With r2SCAN+rVV10, we obtain for PdO₂ in P3̄m1, #164 a volume of 11.1 A^3/atom.
Calculations on WNF in Cm, #8 with r2SCAN yield a volume of 11.9 A^3/atom.
With r2SCAN, we obtain for Sn₂HgFe in P1, #1 a volume of 27.5 A^3/atom.
Calculations on CoSbO₃ in Pca2₁, #29 with r2SCAN+U+rVV10 yield a volume of 12.2 A^3/atom.
With r2SCAN, we obtain for AlKH₄ in Pnma, #62 a volume of 15.2 A^3/atom. When AlKH4 (Pnma) is measured, the volume is 16.02 Å³/atom (diffraction).
Calculations on Cr4B in P63mc with r2SCAN yield a volume of 11.5 A^3/atom.
With r2SCAN, we obtain for Sr4ZnO5 in P-1 a volume of 16.0 A^3/atom.
Calculations on ZnRhTa in P4/mmm, #123 with r2SCAN yield a volume of 15.1 A^3/atom.
Calculations on GaMnB in Cmcm, #63 with r2SCAN yield a volume of 11.5 A^3/atom.
With r2SCAN, we obtain for Ga₂Nb₃LaB₄ in P6̄m2, #187 a volume of 13.8 A^3/atom.
With r2SCAN, we obtain for RuTiLaO₆ in P312, #149 a volume of 13.2 A^3/atom.
With r2SCAN, we obtain for VCo₂Si in P6₃/mmc, #194 a volume of 11.5 A^3/atom.
With r2SCAN+rVV10, we obtain for Ti₄Te₅ in P1, #1 a volume of 24.5 A^3/atom.
With r2SCAN, we obtain for Cr₆C in C2/m, #12 a volume of 11.8 A^3/atom.
With r2SCAN, we obtain for Al₁₁Ni₁₂Si in P3̄m1, #164 a volume of 11.7 A^3/atom.
With r2SCAN, we obtain for In₃CuSi₂ in Cmcm, #63 a volume of 21.6 A^3/atom.
With r2SCAN+rVV10, we obtain for Sn₂ZrS₄ in C2/m, #12 a volume of 24.2 A^3/atom.
Calculations on NbK₄B₃N₆ in Im3̄m, #229 with r2SCAN yield a volume of 13.7 A^3/atom.
Calculations on ordered BiTe₀.₅Se₂.₅ in P3̄, #147 with r2SCAN+rVV10 yield a volume of 29.1 A^3/atom.
Calculations on IrAlSr₂S₅ in P2₁/c, #14 with r2SCAN yield a volume of 24.1 A^3/atom.
With r2SCAN, we obtain for Ga₈Pd₆Mg in R3̄, #148 a volume of 16.3 A^3/atom.
Calculations on TiCu₃CsSe₄ in P2₁/m, #11 with HSEsol yield a volume of 24.2 A^3/atom.
Calculations on Be₃NiTi₄ in Im3̄m, #229 with r2SCAN yield a volume of 12.9 A^3/atom.
With r2SCAN, we obtain for Sr2RuNbO6 in P63/mmc a volume of 12.8 A^3/atom.
Calculations on V₃Zn₂O₈ in P6₃mc, #186 with HSE06 yield a volume of 10.6 A^3/atom.
Calculations on Bi₂Be₃P₄ in C2/c, #15 with r2SCAN+rVV10 yield a volume of 19.9 A^3/atom.
Calculations on LaKSi in Pmmn, #59 with r2SCAN yield a volume of 42.2 A^3/atom.
Calculations on RuGaO₃ in P2₁/c, #14 with r2SCAN yield a volume of 10.2 A^3/atom.
With r2SCAN, we obtain for CaAs₂Se₄ in Pc, #7 a volume of 27.4 A^3/atom.
With r2SCAN, we obtain for HgCeRbO₃ in P1̄, #2 a volume of 19.8 A^3/atom.
Calculations on Nb₃CaO₆ in Immm, #71 with r2SCAN yield a volume of 12.2 A^3/atom.
Calculations on Ca3NbO5 in P21 with r2SCAN yield a volume of 13.0 A^3/atom.